DFT results

compound  space group  case  theory  V/N [Å3/atom]  measured
Mg2Br3I  P3m1  at 1 GPa  vdW-DF-cx  27.7  -
TiHfCO  R3m  -  GGA-PBEsol  10.9  -
1T-titanium diselenide  -  -  PBE+D3(BJ)  20.5  volume = 21.80 Å³/atom (diffraction)
InSn  Pm-3m  -  MACE-MPA-0 (machine-learned potential)  27.3  -
ordered ZnSe0.5Te0.5  P2  under biaxial strain of +2.4% in the (100) plane  MACE-MPA-0 (machine-learned potential)  24.6  -
Sc4CN3  Pm-3m  -  TPSS  11.8  -
In2AlGaAs4  P3m1  pressurized to 3 GPa  GGA-PBEsol  24.4  -
Hf2N2Te  P-3m1  -  r²SCAN  16.2  -
Sc4InN5  C2/m  -2% uniaxial strain along [100]  GGA-PBEsol  11.3  -
ordered Sn1.5Si0.5C  P3m1  -  rVV10  19.8  -
LaCrP3  P63/mmc  -  GGA-PBE  17.7  -
PdNiGeSi  Pmn2_1  under biaxial strain of -1% in the (001) plane  MACE-MPA-0 (machine-learned potential)  14.1  -
Tb4Ni13B4  Cmmm  -  GGA-PBE  13.4  -
NbSiCSn  Cm  -  PET-OMat-S (machine-learned potential)  16.6  -
InAlO3  R3c  -0.5% biaxial strain in the (10-10) plane  GGA-PBE  10.5  -
AgAuSn  I4/mmm  +1.5% uniaxial strain along [110]  GGA-PBEsol  19.8  -
LaBiAl2O6  I-42m  -  MACE-MPA-0 (machine-learned potential)  11.2  -
In2AlSb3  Cc  -  MACE-MPA-0+D3(BJ) (machine-learned potential)  32.6  -
HfZrSn2O8  I-4  -  LDA  11.1  -
ScPS4 (scandium thiophosphate)  I-4  -  GGA-PBEsol  21.1  -
CrFePtNi  Pmm2  under biaxial strain of -0.75% in the (100) plane  GGA-PBEsol  12.0  -
Zr5CuSn3  P63/mcm  -1.5% uniaxial strain along [0001]  r²SCAN  21.0  -
CdMgSSe  P3m1  -  GGA-PBE  26.5  -
CoZrP2  P4/nmm  -  r²SCAN  14.3  -